PET-MAD-S 1.6 (machine-learned potential) predicts that ordered AlP0.6As0.4 (Imm2, No. 44) has a cell volume per atom of 21.4 Å3/atom.

optB88-vdW gives In3GaSe4 (Pm) a cell volume per atom of 30.0 Å3/atom.

PET-OMAD-S (machine-learned potential) predicts that Hf2CN (Pmmn, No. 59) has a cell volume per atom of 11.8 Å3/atom.

DFT-PBE gives In3PAsSb (Cm, No. 8) a cell volume per atom of 30.4 Å3/atom.

DFT-r2SCAN predicts that InGaTe2 (R-3m) has a cell volume per atom of 27.7 Å3/atom.

MACE-MPA-0 (machine-learned potential) gives Ca3MgF8 (Pm-3m, No. 221) a cell volume per atom of 13.2 Å3/atom.

DFT (LDA) gives Al4P3As (Cm) a cell volume per atom of 20.6 Å3/atom.

PET-OMat-S (machine-learned potential) predicts that Sc3Al2InN6 (Cm, No. 8) has a cell volume per atom of 10.8 Å3/atom.

vdW-DF-cx predicts that LaYCl6 (P-6, No. 174) has a cell volume per atom of 24.6 Å3/atom.

revPBE predicts that MgAg (Pm-3m, No. 221) has a cell volume per atom of 19.2 Å3/atom. Measurements on it find a volume of 18.16 Å³/atom (diffraction).

DFT (LDA) predicts that orthorhombic perovskite calcium hafnate has a cell volume per atom of 12.2 Å3/atom.

MACE-MPA-0 (machine-learned potential) predicts that Mg2Zn2Te3Se (R3m) has a cell volume per atom of 30.6 Å3/atom.

SevenNet-l3i5 (machine-learned potential) gives tetragonal perovskite strontium hafnate a cell volume per atom of 13.9 Å3/atom.

DFT-PBEsol predicts that CoCuSi4 (R-3m, No. 166) has a cell volume per atom of 13.5 Å3/atom.

DFT-PBEsol predicts that PtPdNi2SiGe3 (Pm, No. 6) has a cell volume per atom of 14.3 Å3/atom.

PBE+D3(BJ) predicts that In6Ga6TeS2Se9 (P31m, No. 157) has a cell volume per atom of 27.1 Å3/atom.